DFT results

Crystal, Symmetry, System, Theory, Remark, Volume per atom [Å³ per atom], measured
Cr4AlGa, P4/mmm, 1 + 1 superlattice, r²SCAN, doubtful, 13, -
ordered Zr0.5Ti0.5Ir2Cu, P4/mmm, "(1,1) superlattice", PET-OMat-S (machine-learned potential), -, 15, -
FeCrGe2, Fm-3m, -, MACE-MPA-0 (machine-learned potential), -, 13, -
Bi2LuYO8, P-1, "(2,2) superlattice", SevenNet-l3i5 (machine-learned potential), -, 13, -
IrGe, P6_3/mmc, -, revTPSS, -, 16, IrGe (Pnma): volume 15.37 Å³/atom (diffraction)
KInSb, C2/m, -, HSE06, -, 37, -
AlNi2SiGe2, P1, -, PET-OMat-S (machine-learned potential), -, 14, -
Pt4PdV, C2/m, -, r²SCAN, -, 15, -
ZrNbAl, P4/nmm, -, PET-MAD-S 1.6 (machine-learned potential), -, 20, -
GaPd2SrSi, P4/nmm, -, PBEsol, -, 19, -
ordered Ba0.5Sr0.5AuSi, P-6m2, "(4,4) superlattice", PBEsol, -, 25, -
Ru2ZrSiGe, Pmmn, "(2,2) superlattice", PBEsol, -, 16, -